Calculated properties

According to SevenNet-0 (machine-learned potential), VMo₂N₃ (P3̄m1) has an average volume per atom of 9.7 Å^3/atom.
In the lab, InTe (Fm-3m) shows a volume of 29.22 Å³/atom (diffraction). According to PBE+D3(BJ), InTe (P63/mmc) has an average volume per atom of 35.4 Å^3/atom.
In the lab, LiCl (Fm-3m) shows a volume of 17.00 Å³/atom (diffraction). According to PBE+SOC, rock-salt lithium chloride has an average volume per atom of 17.3 Å^3/atom.
When Ta2O5 (Pmmm) is measured, the volume is 12.73 Å³/atom (diffraction). According to rev-vdW-DF2, Ta2O5 (Cmcm) has an average volume per atom of 13.9 Å^3/atom.
At the PET-OMat-S (machine-learned potential) level, ZnSnPAs (Pmm2) (-1% uniaxial strain along [010]) shows an average volume per atom of 24.6 Å^3/atom.
According to SevenNet-l3i5 (machine-learned potential), ordered Ta₀.₅Nb₀.₅O₂ (P2₁/c) (under biaxial strain of +3.6% in the (100) plane) has an average volume per atom of 12.6 Å^3/atom.
According to GGA-PBEsol, ordered Cd₀.₄Zn₀.₆S (R3m) has an average volume per atom of 21.4 Å^3/atom.
According to GGA-PBEsol, AuNiSe₂ (Amm2) (6 GPa) has an average volume per atom of 19.1 Å^3/atom.
When unstrained NaMgSb (P4/nmm) is measured, the volume is 27.57 Å³/atom (diffraction). At the PBE+D4 level, NaMgSb (P4/nmm) (under biaxial strain of -1.2% in the (001) plane) (remark: doubtful: the cell isn't fully relaxed) shows an average volume per atom of 26.9 Å^3/atom.
At the PBE+D3(BJ) level, WReS₂Se₂ (P3m1) shows an average volume per atom of 18.3 Å^3/atom.
As measured, Nb2O5 (C2/c) has a volume of 11.91 Å³/atom (diffraction). According to GGA-PBE, niobium pentoxide (Pmm2) has an average volume per atom of 12.7 Å^3/atom.
According to PBE+D3, ordered ZnS₀.₅Se₀.₅ (R3m) has an average volume per atom of 21.1 Å^3/atom.
In the lab, TiC (Fm-3m) shows a volume of 10.13 Å³/atom (diffraction). At the GGA-PBEsol level, rock-salt TiC (Fm-3m) shows an average volume per atom of 9.9 Å^3/atom.
At the MACE-MPA-0 (machine-learned potential) level, Cs₂SnCdBr₃Cl₃ (Pmmm) shows an average volume per atom of 35.6 Å^3/atom.
At the PET-MAD-S 1.6 (machine-learned potential) level, Rb₅AgSe₃ (P6̄2m) shows an average volume per atom of 40.8 Å^3/atom.
According to GFN1-xTB (tight binding), BeSe (P42/mnm) has an average volume per atom of 17.9 Å^3/atom.